Computed values

With DFT-LDA, we obtain for a 2D slab of Ga₂TeSe [R3m] (1 layer) a calculated Eg (direct) of 1.224 eV. In experiments on GaTe0.5Se0.5 (alloy, monoclinic, C2/m), the band gap is 1.8 eV (nanostructure, photoluminescence). With DFT (PBEsol), we obtain for a fluorine substitutional on oxygen (next to 2 Hf) in Ba₂HfZrO₆ [P4/mmm] (1 in 18) a unit-cell edge length a of 5.902 Å, a length of lattice vector c of 4.194 Å, a mean distance between the dopant and its 2 nearest neighbours of 2.215 Å and a relative change in mean atomic volume of 0.555 %. Calculations on Ti₄C₂Te₃Se [Amm2] with optB88-vdW yield a volume of 22.6 Å^3/atom. With DFT (PBEsol), we obtain for the neutral vanadium vacancy in B2 VMn (32-atom cell, Mn-rich) (remark: doubtful: it includes the strain energy of another functional's geometry) a formation energy E_f of 3.44 eV. With BLYP+D3, we obtain for a sheet of BiSbSe3 an E_vac − E_CBM of 4.58 eV. Calculations on the (010) surface of K2PtS2 [Immm] (13.7 Å film) with DFT-LDA yield a surface energy per unit area of 0.58 J m⁻². With DFT (PBE), we obtain for Si substituting for Ga in zinc-blende GaP [F-43m] (1 in 16) a calculated widest DOS gap near the Fermi level EF of 1.441 eV and a calculated E_LUMO − E_HOMO of 0.000 eV. Experiment gives GaP (F-43m) a band gap of 2.25 eV (p-type). With revPBE, we obtain for a (001) slab of WNbSi₄ (about 12 Å thick, with As for the outermost Si) a density of states within about 0.2 eV of the Fermi energy of 0.452 states/eV per atom. Calculations on Cd₂Hg₃Se₂Te₃ [Imm2] with DFT (PBEsol) (remark: without LO-TO splitting) yield a top zone-centre optical mode of 170 cm^-1. Calculations on a (0001) film of Rh (about 11 Å thick, with Pd for the outermost Rh) with DFT (PBE) yield a density of states within about 0.2 eV of the Fermi energy of 1.937 states/eV per atom. With DFT (PBE), we obtain for Li₂AgCl₃(010) [Immm] (5.2 Å film) an E_vac − E_CBM of 2.64 eV. With DFT-LDA, we obtain for a (110) slab of GaSb (about 9 Å thick) an E_vac − E_CBM of 4.27 eV. Calculations on B2 FeRh(110) (6.3 Å film) with DFT (PBEsol) yield an average distance from each atom to its closest neighbor of 2.528 Å, a z_max − z_min of the slab's atomic positions of 4.267 Å and a shortest nearest-neighbor distance of 2.487 Å. Calculations on delta′-Ti₂N(001) [I4₁/amd] (6.6 Å film) with DFT (PBEsol) yield a density of states within about 0.2 eV of the Fermi energy of 0.698 states/eV per atom. With DFT (PBEsol), we obtain for neutral antisite nitrogen on the carbon sublattice in Ta₂Nb₂CN₃ [P3m1] (32-atom cell) a density of states within about 0.4 eV of the Fermi energy of 0.275 states/eV per atom. Calculations on a copper substitutional on nickel in CsNiCl₃ [P6₃/mmc] (25% Cu) with r2SCAN meta-GGA yield a unit-cell edge length a of 7.213 Å, a length of lattice vector c of 5.963 Å, a mean distance between the dopant and its 6 nearest neighbours of 2.460 Å and a relative change in mean atomic volume of 0.674 %. Calculations on neutral antisite gallium on the antimony sublattice (next to 1 Ga and 3 In) in CuPt-ordered InGaSb₂ [R3m] (28-atom cell) with HSEsol (remark: doubtful) yield a net spin magnetisation per cell of 0.000 μ_B. With r2SCAN meta-GGA, we obtain for PdP₂(100) [C2/c] (8.8 Å film) an E_vac − EF of 5.21 eV. With SevenNet-0+D3(BJ) (machine-learned potential), we obtain for a neutral Mg vacancy (site 1 of 2) in Mg4ZnO5 [R-3m] (40-atom cell, from the pure elements) a formation energy E_f of 7.83 eV. With HSE06@PBE, we obtain for cubic CdF₂(111) (15.6 Å film) a calculated Eg (direct) of 5.457 eV. Measurements on bulk CdF2 (Fm-3m) find a smallest direct gap of 8.7 eV. With HSE06@PBE, we obtain for NaCl(110) (4.0 Å film) an ionization potential of 7.58 eV. When NaCl (Fm-3m) is measured, the ionisation energy is 8.54 eV (photoelectric threshold). With DFT-LDA, we obtain for Ba₂ZrTiO₆ [Fm-3m] a unit-cell edge length a of 8.104 Å, a theoretical density of 6.362 g cm⁻³, an average distance from each atom to its closest neighbor of 2.158 Å and an avg. distance from Ba to its 12 NNs of 2.866 Å. With BLYP, we obtain for GeSiP₂(010) [Cm] (6.9 Å film) an E_vac − E_CBM of 4.35 eV. Calculations on a carbon substitutional on phosphorus in AlGa₃P₄ [P-42m] (under +2.4% of biaxial strain in the (001) plane, 1 in 16) with DFT (PBEsol) yield a unit-cell edge length a of 5.576 Å, a length of lattice vector c of 5.204 Å, a mean distance between the dopant and its 4 nearest neighbours of 2.028 Å and a relative change in mean atomic volume of -2.275 %.